| crystal | symmetry | case | theory | remark | result | lab value |
|---|---|---|---|---|---|---|
| FeB-type titanium monoboride | - | - | r²SCAN | - | density of electronic states g(E) within roughly 0.2 eV on either side of the Fermi level 0.450 states/eV per atom | - |
| PdCo3(100) | Imm2, #44 | 5.1 Å film | GGA-PBE | - | density of electronic states g(E) within roughly 0.2 eV on either side of the Fermi level 1.217 states/eV per atom; DOS spin polarization near E_F -74.17 %; largest atomic spin magnetic moment 1.964 μ_B | - |
| AgAu(11-20) | P-6m2, #187 | 5.8 Å film | GGA-PBE | - | density of electronic states g(E) within roughly 0.2 eV on either side of the Fermi level 0.368 states/eV per atom | - |
| orthorhombic platinum silicide(001) | Pnma, #62 | 8.9 Å film | BLYP | - | density of electronic states g(E) within roughly 0.2 eV on either side of the Fermi level 0.396 states/eV per atom | - |
| Al4Cu2Ni(11-20) | R3m, #160 | 5.5 Å film | GGA-PBE | doubtful | density of electronic states g(E) within roughly 0.2 eV on either side of the Fermi level 0.552 states/eV per atom | - |
| PdCoSi2(100) | P21, #4 | 13.9 Å film | GGA-PBE | - | density of electronic states g(E) within roughly 0.2 eV on either side of the Fermi level 0.493 states/eV per atom | - |
| YSn3 | Pm-3m | (111) surface, 10.6 Å film | r2SCAN+rVV10 | doubtful | density of electronic states g(E) within roughly 0.2 eV on either side of the Fermi level 0.548 states/eV per atom | - |
| B2 AlIr | - | - | GGA-PBE | doubtful | density of electronic states g(E) within roughly 0.2 eV on either side of the Fermi level 0.262 states/eV per atom | - |
| CuAl | P-6m2, #187 | - | DFT-LDA | - | density of electronic states g(E) within roughly 0.2 eV on either side of the Fermi level 0.219 states/eV per atom; mean carrier speed at the Fermi energy 8.216 10⁵ m/s | - |
| Al3CuGd(100) | I4mm, #107 | 6.2 Å film | GGA-PBEsol | - | density of electronic states g(E) within roughly 0.2 eV on either side of the Fermi level 0.781 states/eV per atom; DOS spin polarization near E_F -2.23 %; largest atomic spin magnetic moment 6.839 μ_B | - |
| Fe3Ni | Fm-3m | (110) surface, 4.0 Å film | GGA-PBEsol | - | density of electronic states g(E) within roughly 0.2 eV on either side of the Fermi level 1.049 states/eV per atom; DOS spin polarization near E_F -63.63 %; largest atomic spin magnetic moment 2.781 μ_B | - |
| NiPdGeSi(010) | P21/m, #11 | 3.4 Å film | GGA-PBE | - | density of electronic states g(E) within roughly 0.2 eV on either side of the Fermi level 0.451 states/eV per atom | - |
| Al5Mo(10-10) | P6322, #182 | 4.3 Å film | GGA-PBE | - | density of electronic states g(E) within roughly 0.2 eV on either side of the Fermi level 0.678 states/eV per atom | - |
| FeCrTe2(010) | Imm2, #44 | 17.1 Å film | GGA-PBE | - | density of electronic states g(E) within roughly 0.2 eV on either side of the Fermi level 0.791 states/eV per atom; DOS spin polarization near E_F -13.34 %; largest atomic spin magnetic moment 3.393 μ_B | - |
| Pt2CoFe(110) | Pmmm, #47 | 4.4 Å film | GGA-PBEsol | - | density of electronic states g(E) within roughly 0.2 eV on either side of the Fermi level 1.087 states/eV per atom; DOS spin polarization near E_F -52.55 %; largest atomic spin magnetic moment 3.131 μ_B | - |
| RbC8 (rubidium graphite) | P6/mmm, #191 | - | GGA-PBE | - | density of electronic states g(E) within roughly 0.2 eV on either side of the Fermi level 0.241 states/eV per atom | - |
| NbHfCN(11-20) | P-6m2, #187 | 3.7 Å film | GGA-PBE | doubtful | density of electronic states g(E) within roughly 0.2 eV on either side of the Fermi level 0.308 states/eV per atom | - |
| NiPdGe2(010) | Pmn21, #31 | 11.2 Å film | GGA-PBE | - | density of electronic states g(E) within roughly 0.2 eV on either side of the Fermi level 0.453 states/eV per atom | - |
| VRu3Zr3Si2 | P-62m, #189 | - | r²SCAN | - | density of electronic states g(E) within roughly 0.2 eV on either side of the Fermi level 0.606 states/eV per atom | - |
| Ca2CuO3 | Immm | (010) surface, 5.7 Å film | GGA-PBEsol | - | density of electronic states g(E) within roughly 0.2 eV on either side of the Fermi level 0.337 states/eV per atom | - |
| SnCu3(0001) | P63/mmc, #194 | 8.5 Å film | DFT-LDA | - | density of electronic states g(E) within roughly 0.2 eV on either side of the Fermi level 0.280 states/eV per atom | - |
| CsCl-type AlPd(110) | - | 8.7 Å film | GGA-PBEsol | - | density of electronic states g(E) within roughly 0.2 eV on either side of the Fermi level 0.399 states/eV per atom | - |
| Ca2N | R-3m | (11-20) surface, 10.7 Å film | DFT-LDA | - | density of electronic states g(E) within roughly 0.2 eV on either side of the Fermi level 0.368 states/eV per atom | - |
| Cu (copper) | - | (111) surface plane, 10.3 Å film | LDA (VWN) | - | density of electronic states g(E) within roughly 0.2 eV on either side of the Fermi level 0.313 states/eV per atom | - |
| TaNbN2 | Imm2 | (100) surface, 8.9 Å film | GGA-PBE | - | density of electronic states g(E) within roughly 0.2 eV on either side of the Fermi level 0.540 states/eV per atom | - |
| CoFeMn | I4mm, #107 | - | r²SCAN | - | density of electronic states g(E) within roughly 0.2 eV on either side of the Fermi level 0.800 states/eV per atom; mean carrier speed at the Fermi energy 3.286 10⁵ m/s; DOS spin polarization near E_F 43.48 %; largest atomic spin magnetic moment 2.927 μ_B | - |
| CuAl2 | - | (100)-oriented film, about 13 Å thick | DFT-LDA | doubtful | density of electronic states g(E) within roughly 0.2 eV on either side of the Fermi level 0.366 states/eV per atom | - |
| NbC | F-43m | (110) surface, 6.8 Å film | GGA-PBE | - | density of electronic states g(E) within roughly 0.2 eV on either side of the Fermi level 0.309 states/eV per atom | - |
| Co3Pd2 | I4/mmm | - | GGA-PBEsol | - | density of electronic states g(E) within roughly 0.2 eV on either side of the Fermi level 0.983 states/eV per atom; DOS spin polarization near E_F -67.90 %; largest atomic spin magnetic moment 1.871 μ_B | - |
| Mn3Ge | Pm-3m | - | revPBE | - | density of electronic states g(E) within roughly 0.2 eV on either side of the Fermi level 1.065 states/eV per atom; mean carrier speed at the Fermi energy 1.964 10⁵ m/s; DOS spin polarization near E_F 58.42 %; largest atomic spin magnetic moment 1.704 μ_B | Mn3Ge (P63/mmc): ordered moment 2.2 μB (for Mn, give or take 0.1, at 10 K, by polarised neutron diffraction, on a single crystal) |
| Pd2CaAs2(100) | I4/mmm, #139 | 8.6 Å film | r²SCAN | - | density of electronic states g(E) within roughly 0.2 eV on either side of the Fermi level 0.340 states/eV per atom | - |
| TiCo | Pm-3m | (110) surface, 10.4 Å film | DFT-LDA | doubtful | density of electronic states g(E) within roughly 0.2 eV on either side of the Fermi level 0.918 states/eV per atom; largest atomic spin magnetic moment 0.000 μ_B | - |